Simulation summary

Within PBEsol, manganese (space group Im-3m) (at 3 GPa) is found to have a V/N of 10.4 A^3/atom. As measured, Mn (I-43m) at ambient pressure has a volume of 12.21 Å³/atom (298 K, diffraction).

Within PBEsol, smithsonite (ZnCO3) (space group R-3c) is found to have a calculated E_g of 3.65 eV.

Within Tersoff (force field), GeSi3 (space group R3m) (+2.4% biaxial strain in the (0001) plane) is found to have an E_strain of 14.83 meV/atom and a mean in-plane stress (negative in compression) of 4.638 GPa.

BST50 (space group Pm) (+1.5% uniaxial strain along [010]) was studied in PBE (remark: doubtful: the cells may differ in a second way, such as a distortion that only some of them made, so their differences needn't come from the stated change), where its calculated smallest direct gap equals 2.121 eV. In experiments on BaSrTi2O6 (alloy, Pm-3m), the smallest direct gap is 3.96 eV (film, optical transmittance).